First-principles data

Compound  Symmetry  Functional  Result  measured
aluminum nitride (Al5N4)  P-3m1  r²SCAN  cell volume per atom 9.2 A^3/atom  -
GeV2O4  Fd-3m  r2SCAN+U  bulk modulus K 190 GPa  -
intermetallic LiPt2Al  P21  r²SCAN  mass per unit volume 12.63 g cm⁻³; signed distance to the hull of all other phases (positive above) 174 meV per atom; cohesive energy 4.97 eV per atom; density of states at the Fermi level 0.36 per eV per atom  -
yttrium indium nitride (YInN2)  P3m1  r²SCAN  cell volume per atom 15.3 A^3/atom  -
zinc indium telluride (ZnInTe)  Pmm2  r2SCAN+rVV10  mass per unit volume 6.05 g cm⁻³; signed distance to the hull of all other phases (positive above) 103 meV per atom; cohesive energy 2.53 eV per atom; density of states at the Fermi level 0.23 per eV per atom  -
iron molybdenum oxide (Fe2MoO5)  P21/m  r2SCAN+U, by a search for non-collinear orders  M_tot (noncollinear) 0.00 μB per formula unit  -
intermetallic Pt13Cu19  Fm-3m  r²SCAN  net magnetic moment μ 0.00 μ_B/atom  -
double perovskite Ba2ScSbO6  -  HSE06  theoretical energy gap 5.35 eV  band gap = 4.2 eV (powder, diffuse reflectance)
Cu2RuO6  P-1  r²SCAN  mass per unit volume 3.93 g cm⁻³; signed distance to the hull of all other phases (positive above) 101 meV per atom; cohesive energy 4.12 eV per atom  -
lanthanum aluminum tungsten nitride (La2AlWN5)  Ima2  r2SCAN+rVV10  cell volume per atom 13.5 A^3/atom  -
tin germanide (Sn3Ge2)  P-3  r²SCAN  theoretical energy gap 0.00 eV  -
akimotoite (MgSiO3)  R-3  GGA-PBEsol  theoretical min. direct gap 6.14 eV  MgSiO3 (enstatite, Pbca): band gap = 8.8 eV (300 K, normal-incidence specular reflectance)